Simulation summary

Q: What does MACE-MPA-0 (machine-learned potential) give for cubic perovskite NiAgF3?
A: The VRH shear modulus G is 41.83 GPa, the Young's modulus (Voigt–Reuss–Hill average) is 109.8 GPa, the elastic stiffness c11 is 166.1 GPa, the elastic stiffness c12 is 62.97 GPa, the elastic stiffness c44 is 36.35 GPa and the ν_H is 0.312.

Q: What does PET-OMat-S (machine-learned potential) give for TaMnSi (space group P-62m, hexagonal)?
A: The VRH shear modulus G is 118.5 GPa, the Young's modulus (Voigt–Reuss–Hill average) is 293.0 GPa, the elastic stiffness c11 is 341.3 GPa, the elastic stiffness c12 is 87.74 GPa, the elastic stiffness c13 is 140.9 GPa and the elastic stiffness c33 is 251.3 GPa.

Task: estimate the DFT (r2SCAN) result for Hg2SeTe (space group R3m, rhombohedral) (remark: doubtful).
Answer: VRH shear modulus G 12.94 GPa, Young's modulus (Voigt–Reuss–Hill average) 35.36 GPa, elastic stiffness c11 65.85 GPa, elastic stiffness c12 35.22 GPa, elastic stiffness c13 30.72 GPa and elastic stiffness c33 72.40 GPa

Task: estimate the GFN1-xTB (tight binding) result for TaW6 (space group I4/mmm, tetragonal).
Answer: VRH shear modulus G 147.5 GPa, Young's modulus (Voigt–Reuss–Hill average) 380.6 GPa, elastic stiffness c11 442.4 GPa, elastic stiffness c12 250.8 GPa, elastic stiffness c13 225.0 GPa and elastic stiffness c33 442.0 GPa

Task: estimate the PET-MAD-S 1.6 (machine-learned potential) result for GaSb (space group I-4m2).
Answer: VRH shear modulus G 28.99 GPa, Young's modulus (Voigt–Reuss–Hill average) 74.69 GPa and energy relative to zinc blende 300.1 meV per atom
In the lab, GaSb (F-43m) shows a shear modulus of 34.2 GPa (isotropic average of measured elastic constants) and a Young's modulus of 85 GPa (polycrystal, 298 K).

Q: What does Stillinger-Weber (force field) give for Cd2HgZn2S5 (space group Cm, monoclinic)?
A: The VRH shear modulus G is 32.50 GPa and the Young's modulus (Voigt–Reuss–Hill average) is 84.93 GPa.

Task: estimate the PET-OMAD-S+D3(BJ) (machine-learned potential) result for Mg2CdZnSe4 (space group P3m1).
Answer: VRH shear modulus G 14.34 GPa, Young's modulus (Voigt–Reuss–Hill average) 39.58 GPa, elastic stiffness c11 76.17 GPa, elastic stiffness c12 50.04 GPa, elastic stiffness c13 38.25 GPa and elastic stiffness c33 91.12 GPa

Q: What does PET-MAD-S 1.6 (machine-learned potential) give for Si5C3Ge2 (space group I-4m2, tetragonal)?
A: The VRH shear modulus G is 83.92 GPa, the Young's modulus (Voigt–Reuss–Hill average) is 210.6 GPa, the elastic stiffness c11 is 214.7 GPa, the elastic stiffness c12 is 83.98 GPa, the elastic stiffness c13 is 109.6 GPa and the elastic stiffness c33 is 269.1 GPa.

Q: What does PET-OMAD-S (machine-learned potential) give for Li2TaVSe6 (space group R3, rhombohedral)?
A: The VRH shear modulus G is 16.12 GPa, the Young's modulus (Voigt–Reuss–Hill average) is 43.09 GPa, the elastic stiffness c11 is 70.83 GPa, the elastic stiffness c12 is 25.81 GPa, the elastic stiffness c13 is 32.09 GPa and the elastic stiffness c33 is 73.71 GPa.

Q: What does DFT (LDA) give for Hg4Se3Te (space group Pmm2, orthorhombic)?
A: The VRH shear modulus G is 14.40 GPa, the Young's modulus (Voigt–Reuss–Hill average) is 39.66 GPa, the ν_H is 0.377, the polycrystalline longitudinal elastic wave velocity v_l is 2.985 km s⁻¹, the polycrystalline shear wave velocity is 1.325 km s⁻¹ and the Debye temperature derived from elastic moduli is 144.0 K.

Q: What does DFT (PBEsol) give for Ga6PAs2Sb3 (space group Pm)?
A: The VRH shear modulus G is 35.04 GPa and the Young's modulus (Voigt–Reuss–Hill average) is 88.02 GPa.

Q: What does rVV10 give for MgO?
A: The VRH shear modulus G is 118.7 GPa, the Young's modulus (Voigt–Reuss–Hill average) is 282.4 GPa and the ν_H is 0.190.
As measured, it has a shear modulus of 130.8 GPa, a Young's modulus of 310 GPa (ceramic, typical value) and a Poisson's ratio of 0.18 (298 K).

Q: What does SevenNet-l3i5 (machine-learned potential) give for InTlBi2 (space group P3m1, trigonal)?
A: The VRH shear modulus G is 5.21 GPa, the Young's modulus (Voigt–Reuss–Hill average) is 14.67 GPa, the elastic stiffness c11 is 32.96 GPa, the elastic stiffness c12 is 23.09 GPa, the elastic stiffness c13 is 21.63 GPa and the elastic stiffness c33 is 36.23 GPa.

Q: What does DFT (PBE) give for Sn2GeS3 (space group P-3m1, trigonal) (remark: doubtful)?
A: The VRH shear modulus G is 35.15 GPa, the Young's modulus (Voigt–Reuss–Hill average) is 87.43 GPa, the elastic stiffness c11 is 100.1 GPa, the elastic stiffness c12 is 27.47 GPa, the elastic stiffness c13 is 41.79 GPa and the elastic stiffness c33 is 89.71 GPa.

Task: estimate the PET-OMat-S (machine-learned potential) result for ZrPdAuIn (space group P4mm).
Answer: VRH shear modulus G 21.19 GPa, Young's modulus (Voigt–Reuss–Hill average) 58.87 GPa, elastic stiffness c11 122.9 GPa, elastic stiffness c12 94.34 GPa, elastic stiffness c13 59.48 GPa and elastic stiffness c33 129.2 GPa

Task: estimate the DFT (r2SCAN) result for GaPO4 (space group I-4).
Answer: VRH shear modulus G 19.87 GPa, Young's modulus (Voigt–Reuss–Hill average) 47.55 GPa, elastic stiffness c11 59.46 GPa, elastic stiffness c12 -9.97 GPa and elastic stiffness c13 22.74 GPa

Task: estimate the DFT (PBEsol) result for wurtzite AlSb (space group P63mc, hexagonal).
Answer: VRH shear modulus G 28.36 GPa, Young's modulus (Voigt–Reuss–Hill average) 72.46 GPa, elastic stiffness c11 96.15 GPa, elastic stiffness c12 37.51 GPa and elastic stiffness c13 27.42 GPa
As measured, AlSb (F-43m) has a shear modulus of 31.9 GPa and a Young's modulus of 83 GPa (polycrystal, 298 K).

Task: estimate the PET-OMat-S (machine-learned potential) result for Ti2Mo2CN3 (space group P3m1, trigonal).
Answer: VRH shear modulus G 170.7 GPa, Young's modulus (Voigt–Reuss–Hill average) 426.7 GPa, elastic stiffness c11 473.7 GPa, elastic stiffness c12 144.4 GPa, elastic stiffness c13 176.7 GPa and elastic stiffness c33 658.3 GPa

Task: estimate the PET-OMat-S (machine-learned potential) result for KOs2S6 (space group Fd-3m).
Answer: VRH shear modulus G 27.08 GPa, Young's modulus (Voigt–Reuss–Hill average) 69.49 GPa, elastic stiffness c11 87.76 GPa, elastic stiffness c12 36.23 GPa, elastic stiffness c44 27.99 GPa and ν_H 0.283

Q: What does Stillinger-Weber (force field) give for Hg4SSe3 (space group P3m1, trigonal)?
A: The VRH shear modulus G is 20.01 GPa, the Young's modulus (Voigt–Reuss–Hill average) is 53.58 GPa, the elastic stiffness c11 is 83.81 GPa, the elastic stiffness c12 is 43.51 GPa, the elastic stiffness c13 is 39.16 GPa and the elastic stiffness c33 is 87.49 GPa.

Task: estimate the SevenNet-0 (machine-learned potential) result for LiFeO2 (space group C2/m) (remark: doubtful: it relaxed to a cell whose proportions differ from the given one's by over 8%).
Answer: VRH shear modulus G 53.00 GPa, Young's modulus (Voigt–Reuss–Hill average) 134.3 GPa, frequency of the highest optical mode at Γ in the computed cell 560.1 cm-1, ν_H 0.268, polycrystalline longitudinal elastic wave velocity v_l 6.337 km s⁻¹ and polycrystalline shear wave velocity 3.570 km s⁻¹

Task: estimate the EAM (force field) result for FeCu (space group R-3m, rhombohedral).
Answer: VRH shear modulus G 34.59 GPa, Young's modulus (Voigt–Reuss–Hill average) 95.54 GPa, elastic stiffness c11 216.4 GPa, elastic stiffness c12 101.5 GPa, elastic stiffness c13 81.35 GPa and elastic stiffness c33 242.8 GPa

Task: estimate the PET-MAD-S 1.6 (machine-learned potential) result for CsTlTiBr6 (space group P3m1, trigonal).
Answer: VRH shear modulus G 4.61 GPa, Young's modulus (Voigt–Reuss–Hill average) 12.12 GPa, elastic stiffness c11 28.27 GPa, elastic stiffness c12 10.87 GPa, elastic stiffness c13 2.41 GPa and elastic stiffness c33 16.36 GPa

Q: What does PET-OMat-S (machine-learned potential) give for Ti4NiCu3Al4 (space group Pm, monoclinic)?
A: The VRH shear modulus G is 71.15 GPa, the Young's modulus (Voigt–Reuss–Hill average) is 178.1 GPa, the ν_H is 0.252, the polycrystalline longitudinal elastic wave velocity v_l is 6.410 km s⁻¹, the polycrystalline shear wave velocity is 3.692 km s⁻¹ and the Debye temperature derived from elastic moduli is 500.0 K.

Task: estimate the DFT (LDA) result for CsKS (space group F-43m, cubic).
Answer: VRH shear modulus G 5.64 GPa, Young's modulus (Voigt–Reuss–Hill average) 15.48 GPa, elastic stiffness c11 32.47 GPa, elastic stiffness c12 14.03 GPa and elastic stiffness c44 4.02 GPa

Q: What does DFT (r2SCAN) give for Sn2CO6 (space group C2)?
A: The VRH shear modulus G is 17.53 GPa, the Young's modulus (Voigt–Reuss–Hill average) is 44.20 GPa, the ν_H is 0.261, the polycrystalline longitudinal elastic wave velocity v_l is 3.188 km s⁻¹ and the polycrystalline shear wave velocity is 1.814 km s⁻¹.

Task: estimate the PET-OMAD-S (machine-learned potential) result for SnSi4C5 (space group P3m1).
Answer: VRH shear modulus G 142.0 GPa, Young's modulus (Voigt–Reuss–Hill average) 341.6 GPa, elastic stiffness c11 400.0 GPa, elastic stiffness c12 100.4 GPa, elastic stiffness c13 64.46 GPa and elastic stiffness c33 467.9 GPa

Task: estimate the PET-OMat-S (machine-learned potential) result for Mn2Fe5PtB4 (space group Pm).
Answer: VRH shear modulus G 102.9 GPa, Young's modulus (Voigt–Reuss–Hill average) 258.4 GPa, ν_H 0.256, polycrystalline longitudinal elastic wave velocity v_l 5.883 km s⁻¹, polycrystalline shear wave velocity 3.370 km s⁻¹ and Debye temperature derived from elastic moduli 524.7 K

Q: What does PET-OMAD-S (machine-learned potential) give for CdZn2Te3 (space group P3m1, trigonal)?
A: The VRH shear modulus G is 19.39 GPa, the Young's modulus (Voigt–Reuss–Hill average) is 50.84 GPa, the elastic stiffness c11 is 74.05 GPa, the elastic stiffness c12 is 30.78 GPa, the elastic stiffness c13 is 27.83 GPa and the elastic stiffness c33 is 82.58 GPa.

Q: What does PET-OMAD-S (machine-learned potential) give for Zr3Al (space group Pm-3n, cubic)?
A: The VRH shear modulus G is 38.57 GPa, the Young's modulus (Voigt–Reuss–Hill average) is 101.6 GPa, the elastic stiffness c11 is 175.0 GPa, the elastic stiffness c12 is 51.88 GPa, the elastic stiffness c44 is 27.94 GPa and the ν_H is 0.318.
When Zr3Al (L1_2, Pm-3m) is measured, the Young's modulus is 135 GPa.

Task: estimate the LAK result for BeSeO4 (space group I-4, tetragonal).
Answer: VRH shear modulus G 29.21 GPa, Young's modulus (Voigt–Reuss–Hill average) 68.91 GPa, elastic stiffness c11 75.47 GPa, elastic stiffness c12 -9.34 GPa and elastic stiffness c13 33.13 GPa

Q: What does PBEsol+D3(BJ) give for zinc-blende GaAs (space group F-43m)?
A: The VRH shear modulus G is 44.12 GPa, the Young's modulus (Voigt–Reuss–Hill average) is 109.9 GPa, the elastic stiffness c11 is 112.1 GPa, the elastic stiffness c12 is 51.82 GPa and the elastic stiffness c44 is 56.95 GPa.
In the lab, it shows a shear modulus of 48.7 GPa, a Young's modulus of 119 GPa (single crystal), a C11 of 118.77 GPa (zincblende, single crystal, 298 K, adiabatic), a C12 of 53.8 GPa (zincblende, 300 K, recommended value) and a C44 of 59.4 GPa (at room temperature, on a single crystal).